First-principles data

- Ba5SrSSe3Te2 in Cm: vdW-DF-C09 (remark: doubtful: it includes the strain energy of another functional's geometry) mixing enthalpy with respect to C2/m Ba6SSe3Te2 and C2/m Sr6SSe3Te2 1.955 meV per atom
- rhombohedral SrTiO3 in R-3: DFT-r2SCAN (remark: without LO-TO splitting) ω_max(Γ) 702 cm⁻¹ [experiment: SrTiO3 (cubic perovskite, Pm-3m): highest zone-centre phonon = 544 cm⁻¹ (single crystal, 300 K, infrared ellipsometry)]
- rhombohedral ordered Cd0.25Zn0.75Te in R3m: DFT-PBEsol calculated bandgap energy 0.87 eV
- monoclinic Na2Au2SnPbO4 in C2: DFT-PBEsol (remark: without LO-TO splitting) ω_max(Γ) 564 cm⁻¹
- HfZrCSe in P63mc: DFT-r2SCAN mass per unit volume 9.258 g/cm³, average distance from each atom to its closest neighbor 2.427 Å, unit-cell parameter a 3.457 Å, c-axis lattice parameter 12.50 Å, average nearest-neighbor distance at the 6-coordinate Se site 2.781 Å
- hexagonal Mg2CoSn in P63/mmc: v2-sregTM average DOS within approximately ±0.2 eV of the Fermi level 0.570 states/eV per atom
- hexagonal NbW3CN3 in P-6m2: DFT-HSE06 average DOS within approximately ±0.2 eV of the Fermi level 0.262 states/eV per atom
- Cd4SSeTe2 in R3m: DFT-HSE06 calculated bandgap energy 0.91 eV
- orthorhombic Ti4TaV3Mn2 in Amm2: DFT-PBEsol average DOS within approximately ±0.2 eV of the Fermi level 1.493 states/eV per atom
- rhombohedral LaC3O6H3 in R3m, in the unit cell of LuC3O6H3: DFT-r2SCAN static dielectric constant 10.3
- tetragonal Sc2GaAlN4 in I-4, (001) plane strained biaxially by +2.4%: DFT-r2SCAN calculated minimum direct band gap 3.386 eV
- trigonal ordered Mg0.5Zn0.5S in P3m1: PET-OMat-S (machine-learned potential) V/N 21.7 Å³ per atom